Computed values

orthorhombic Ca2Si in Pnma, orthorhombic, -3% [010] uniaxial strain; PBEsol; a: 7.553 Å; unit-cell parameter b: 4.646 Å; lattice constant c: 9.034 Å; D_calc: 2.268 g/cc; mean NN distance: 3.005 Å; distance from calcium to the closest atom in its first coordination shell: 2.937 Å; vs experiment: Ca2Si (Pnma): a = 7.691, b = 4.817, c = 9.048 Å (powder, diffraction, on the paper's own axes); unstrained Ca2Si (Pnma): density 2.12 g/cm³ (X-ray density)
monoclinic Sb2As2Se3Te3 in Pm, monoclinic; PBE+D3(BJ); a: 11.42 Å; unit-cell parameter b: 3.987 Å; lattice constant c: 12.11 Å; D_calc: 6.102 g/cc; mean NN distance: 2.677 Å; conventional-cell β: 90.81 °
orthorhombic YAl3N4 in Cmmm, orthorhombic, (001)-plane biaxial strain: +1.5%; PBE; a: 6.233 Å; unit-cell parameter b: 8.700 Å; lattice constant c: 3.061 Å; D_calc: 4.520 g/cc; mean NN distance: 2.120 Å; distance from aluminum to the closest atom in its first coordination shell: 2.050 Å
rhombohedral Sc4In3N7 in R-3m, rhombohedral, R-3m-ordered, unlike-pair fraction 14%; PBE; a: 3.257 Å; lattice constant c: 55.63 Å; D_calc: 6.066 g/cc; mean NN distance: 2.292 Å
rhombohedral ScSbSe2Te in R3m, rhombohedral; PBE+D3(BJ); a: 3.978 Å; lattice constant c: 57.67 Å; D_calc: 5.701 g/cc; mean NN distance: 2.817 Å; distance from selenium to the closest atom in its first coordination shell: 2.641 Å; longest Se bond length in the first coordination shell: 2.972 Å
trigonal K2W3O9 in P-3m1, trigonal, -0.5% [11-20] uniaxial strain; PBEsol; a: 5.490 Å; lattice constant c: 6.744 Å; D_calc: 7.321 g/cc; mean NN distance: 2.048 Å; distance from oxygen to the closest atom in its first coordination shell: 1.927 Å; longest O bond length in the first coordination shell: 1.957 Å
monoclinic Ga2AlBN4 in Pm, monoclinic; PBEsol; a: 4.881 Å; unit-cell parameter b: 3.014 Å; lattice constant c: 5.259 Å; D_calc: 5.007 g/cc; mean NN distance: 1.742 Å; conventional-cell β: 90.53 °
InGa2Al2Sb5 in Cm, +0.8% biaxial strain in the (010) plane; PBE; a: 14.89 Å; unit-cell parameter b: 4.439 Å; lattice constant c: 11.00 Å; D_calc: 4.810 g/cc; mean NN distance: 2.720 Å; distance from gallium to the closest atom in its first coordination shell: 2.707 Å
chalcopyrite CuGaSe2, (001)-plane biaxial strain: +0.5%; PBE; a: 5.700 Å; lattice constant c: 11.20 Å; D_calc: 5.316 g/cc; mean NN distance: 2.444 Å; distance from selenium to the closest atom in its first coordination shell: 2.434 Å; longest Se bond length in the first coordination shell: 2.473 Å; vs experiment: unstrained CuGaSe2 (I-42d): a = 5.618 Å; unstrained CuGaSe2 (chalcopyrite, I-42d): density 5.56 g/cm³
monoclinic Th3B2C3 in P2/m, monoclinic, -2% [001] uniaxial strain; r2SCAN; a: 3.762 Å; unit-cell parameter b: 3.803 Å; lattice constant c: 9.063 Å; D_calc: 9.784 g/cc; mean NN distance: 2.051 Å; distance from thorium to the closest atom in its first coordination shell: 2.459 Å; vs experiment: Th3B2C3 (P2/m): a = 3.703 Å (single crystal, single-crystal X-ray diffraction, on the paper's own axes); unstrained Th3B2C3 (P2/m): density 9.94 g/cm³ (from unit cell)
BaSrRu2O6 in Amm2, -0.5% uniaxial strain along [001]; PBEsol; a: 7.475 Å; unit-cell parameter b: 3.249 Å; lattice constant c: 10.27 Å; D_calc: 6.963 g/cc; mean NN distance: 2.108 Å; distance from ruthenium to the closest atom in its first coordination shell: 1.932 Å
hexagonal AlB3N4 in P-6m2, hexagonal; PBE+D3(BJ); a: 2.706 Å; lattice constant c: 12.89 Å; D_calc: 2.345 g/cc; mean NN distance: 1.562 Å
MoSTe in P-3m1; PBE+D3(BJ); a: 3.311 Å; lattice constant c: 25.83 Å; D_calc: 6.923 g/cc; mean NN distance: 2.565 Å
hexagonal MnMoN2 in P-6m2, hexagonal, P = 3 GPa; PBEsol; a: 2.808 Å; lattice constant c: 10.48 Å; D_calc: 8.308 g/cc; mean NN distance: 2.062 Å; distance from nitrogen to the closest atom in its first coordination shell: 2.032 Å; longest N bond length in the first coordination shell: 2.129 Å
SiGe in Cm; PBEsol; a: 13.00 Å; unit-cell parameter b: 3.922 Å; lattice constant c: 9.597 Å; D_calc: 3.929 g/cc; mean NN distance: 2.379 Å; conventional-cell β: 119.5 °
monoclinic InAl5 in C2/m, monoclinic, +1.5% [001] uniaxial strain; PBE; a: 5.101 Å; unit-cell parameter b: 8.971 Å; lattice constant c: 5.075 Å; D_calc: 3.755 g/cc; mean NN distance: 2.897 Å; distance from aluminum to the closest atom in its first coordination shell: 2.865 Å
cubic YZrNi4 in F-43m, cubic, P = 15 GPa; PBEsol; a: 6.786 Å; D_calc: 8.817 g/cc; mean NN distance: 2.535 Å; ⟨d⟩ from the Ni site to its 6 NNs: 2.399 Å
KNbO3 in P4mm; PBEsol; a: 3.959 Å; lattice constant c: 4.076 Å; D_calc: 4.678 g/cc; vs experiment: a = 3.997 Å (tetragonal perovskite); KNbO3 (rhombic, Amm2): density 4.64 g/cm³
tetragonal HfZrO4 in P-4m2, tetragonal, +1% [110] uniaxial strain; PBEsol; a: 3.583 Å; lattice constant c: 5.147 Å; D_calc: 8.389 g/cc; mean NN distance: 2.070 Å; distance from zirconium to the closest atom in its first coordination shell: 2.076 Å; longest Zr bond length in the first coordination shell: 2.076 Å
orthorhombic GeSi3O8 in Immm, orthorhombic, (010)-plane biaxial strain: -1.5%; PBEsol; a: 5.381 Å; unit-cell parameter b: 6.023 Å; lattice constant c: 5.949 Å; D_calc: 4.907 g/cc; mean NN distance: 1.763 Å; distance from silicon to the closest atom in its first coordination shell: 1.749 Å
delta-WN in P-6m2, hexagonal, (0001)-plane biaxial strain: -1.5%; PBEsol; a: 2.804 Å; lattice constant c: 2.915 Å; D_calc: 16.55 g/cc; mean NN distance: 2.178 Å; distance from tungsten to the closest atom in its first coordination shell: 2.178 Å; longest W bond length in the first coordination shell: 2.178 Å; vs experiment: unstrained WN (P-6m2): a = 2.89, c = 2.83 Å (diffraction); unstrained WN (hexagonal, P-6m2): density 15940 kg/m³, or 15.94 g/cm³
Ni2Si in Pnma, +3% uniaxial strain along [100]; PBEsol; a: 5.053 Å; unit-cell parameter b: 3.668 Å; lattice constant c: 6.950 Å; D_calc: 7.500 g/cc; mean NN distance: 2.291 Å; distance from nickel to the closest atom in its first coordination shell: 2.271 Å; vs experiment: Ni2Si (Pnma): a = 5.009 Å (powder, X-ray diffraction, on the paper's own axes); unstrained Ni2Si (orthorhombic, Pnma): density 7.4 g/cm³ (298 K)
GeSi5N8 in Pm, +1.5% biaxial strain in the (010) plane; PBEsol; a: 7.792 Å; unit-cell parameter b: 2.921 Å; lattice constant c: 7.819 Å; D_calc: 3.494 g/cc; mean NN distance: 1.756 Å; distance from germanium to the closest atom in its first coordination shell: 1.810 Å
orthorhombic WMo3Te8 in Imm2, orthorhombic, +1% [001] uniaxial strain; rev-vdW-DF2; a: 3.528 Å; unit-cell parameter b: 28.07 Å; lattice constant c: 6.184 Å; D_calc: 8.093 g/cc; mean NN distance: 2.733 Å; distance from molybdenum to the closest atom in its first coordination shell: 2.732 Å
hexagonal Sr2Y2CP2 in P-6m2, hexagonal; PBEsol; a: 4.132 Å; lattice constant c: 12.41 Å; D_calc: 3.865 g/cc; mean NN distance: 2.724 Å; distance from yttrium to the closest atom in its first coordination shell: 2.385 Å; longest Y bond length in the first coordination shell: 2.900 Å
cubic Ba2Si in Fm-3m, cubic; PBEsol; a: 7.832 Å; D_calc: 4.185 g/cc; mean NN distance: 3.391 Å; distance from barium to the closest atom in its first coordination shell: 3.391 Å; longest Ba bond length in the first coordination shell: 3.391 Å
VSSe in P3m1, +1% biaxial strain in the (0001) plane; PBE+D3(BJ); a: 3.244 Å; lattice constant c: 23.74 Å; D_calc: 4.974 g/cc; mean NN distance: 2.404 Å; distance from sulfur to the closest atom in its first coordination shell: 2.338 Å; longest S bond length in the first coordination shell: 2.369 Å
orthorhombic Mn2FeNi3 in Pmmm, orthorhombic, -3% [100] uniaxial strain; PBEsol; a: 2.359 Å; unit-cell parameter b: 3.631 Å; lattice constant c: 7.260 Å; D_calc: 9.127 g/cc; mean NN distance: 2.359 Å; distance from iron to the closest atom in its first coordination shell: 2.359 Å
monoclinic Si2GeO6 in C2, monoclinic, (001)-plane biaxial strain: -1%; PBEsol; a: 8.569 Å; unit-cell parameter b: 4.872 Å; lattice constant c: 5.543 Å; D_calc: 3.226 g/cc; mean NN distance: 1.649 Å; distance from germanium to the closest atom in its first coordination shell: 1.757 Å
orthorhombic Cu2CoSnS4 in Fmm2, orthorhombic, +1% [010] uniaxial strain; PBEsol; a: 7.538 Å; unit-cell parameter b: 7.644 Å; lattice constant c: 10.41 Å; D_calc: 4.792 g/cc; mean NN distance: 2.257 Å; distance from cobalt to the closest atom in its first coordination shell: 2.210 Å; vs experiment: unstrained Cu2CoSnS4 (tetragonal, I-42m): density 4.56 g/cm³ (calculated from lattice parameters, X-ray)
HfTiB2 in P21/m, -1% biaxial strain in the (001) plane; PBE; a: 4.717 Å; unit-cell parameter b: 3.116 Å; lattice constant c: 6.404 Å; D_calc: 8.751 g/cc; mean NN distance: 2.131 Å; distance from boron to the closest atom in its first coordination shell: 1.840 Å
TiPt3Si3Ge in Pm, -2% uniaxial strain along [010]; PBEsol; a: 5.625 Å; unit-cell parameter b: 3.497 Å; lattice constant c: 6.217 Å; D_calc: 10.73 g/cc; mean NN distance: 2.447 Å; distance from titanium to the closest atom in its first coordination shell: 2.515 Å